Simulation summary

Compound & Symmetry & Case & Functional & Remark & Theoretical band gap [eV] & experimental value \\
\hline
LiCu & Pm-3m & - & LAK & - & 0.0 & - \\
HfZrGe₂O₈ & C2/m, monoclinic & - & DFT (PBEsol) & - & 2.1 & - \\
PbAl₂ZrO₆ & Imm2, orthorhombic & ε_biax = -4.5% in the (010) plane, all other strains zero & PW91 & - & 2.0 & - \\
FeBC & P6₃mc, hexagonal & ε_biax = +1% in the (112̄0) plane, all other strains zero & DFT (PBE) & - & 0.0 & - \\
germanium(IV) bromide (GeBr₄) & P4̄3m, cubic & - & HSE06@PBE & - & 3.5 & - \\
Na5NiSO2 & P4/mmm & - & DFT-LDA & - & 0.0 & - \\
YSc₂GaN₄ & R3m, rhombohedral & in the YSc₂InN₄ lattice & DFT (PBEsol) & - & 0.6 & - \\
Sb4Se3Te3 & C2/m & at 6 GPa & DFT-LDA & - & 0.0 & Sb2Se1.5Te1.5 (alloy) at ambient pressure: optical gap 0.09 eV (optical properties) \\
ordered Sn₀.₅Ge₀.₅O₂ & Cmmm, orthorhombic & - & HSE06@PBE & - & 2.4 & - \\
Na3Cl2F & I4/mmm & - & HSE06@PBE & - & 6.4 & - \\
Na₂In₂S₃ & C2/m, monoclinic & (010) plane strained biaxially by +0.8% & PBE0@PBE & - & 2.8 & - \\
In₄GaAlP₆ & Pm, monoclinic & +3% uniaxial strain parallel to [100] & HSE06@PBE & - & 1.3 & - \\
γ-TiCu & P4/nmm & - & r2SCAN meta-GGA & - & 0.0 & - \\
Hf₃Si₃N₈ & R3, rhombohedral & [0001], [11̄00] shear strain component = +2.25% & revPBE & doubtful: the k-points may have missed a band edge, or a crossing of bands & 2.8 & - \\
Nb₃AsP₂ & C2, monoclinic & (100) plane strained biaxially by +2.4% & HSE03 & - & 0.0 & - \\
La₄Zr₃O₁₂ & R3̄, rhombohedral & - & DFT (PBEsol) & - & 3.9 & - \\
In2SbI & P-6m2 & - & r²SCAN+rVV10 & - & 0.0 & - \\
HfZr₂CN₂ & Imm2, orthorhombic & - & DFT (PBEsol) & - & 0.0 & - \\
ZrPCl & P3m1 & -0.8% biaxial strain in the (0001) plane & DFT-LDA & - & 1.6 & - \\
Ba2ZrTiO6 & P4/mmm & -3% uniaxial strain along [110] & HSEsol & - & 3.7 & unstrained Ba2ZrTiO6 (alloy, Pm-3m): band gap 3.3 eV (diffuse reflectance) \\
LaPrCl6 & P-6 & +0.8% biaxial strain in the (0001) plane & HSE06 hybrid DFT & - & 4.5 & - \\
B₃NP₂ & P3m1, trigonal & -0.75% uniaxial strain parallel to [112̄0] & GFN1-xTB (tight binding) & - & 0.3 & - \\
W₂MoS₃Se₃ & Cm, monoclinic & (001) plane strained biaxially by +1.6% & GFN1-xTB (tight binding) & - & 1.5 & - \\
wurtzite CdS & P63mc & - & HSE06@PBE & - & 2.1 & band gap 2.42 eV (hexagonal) \\
Ti₃NbSe₈ & Pm3̄m, cubic & pressure: 4.5 GPa & RPBE & - & 0.0 & - \\
tetragonal rutile stannic oxide & - & (001) plane strained biaxially by +2% & SCAN & - & 1.1 & SnO2 (P42/mnm): band gap 3.5 eV (n-type electrode) \\
PbHfO₂S & P4/mmm, tetragonal & - & DFT (PBE) & - & 1.5 & - \\
ordered Ge₀.₂₅Si₀.₇₅ & P4̄m2, tetragonal & (100) plane strained biaxially by -1.5% & r2SCAN meta-GGA & - & 0.5 & - \\
Ba₂BiTaO₆ & R3̄, rhombohedral & -1% uniaxial strain parallel to [0001] & PBE0@PBE & - & 4.3 & Ba2BiTaO6 (R-3): band gap 3.2 eV (film, 40 nm, optical absorption) \\
mullite-type Bi₂Ga₂Al₂O₉ & - & - & DFT (PBE) & - & 2.7 & - \\
Li₄Mg & C2/m, monoclinic & - & rSCAN & - & 0.0 & - \\
ScInO₃ & R3c, rhombohedral & - & B3LYP & - & 4.5 & - \\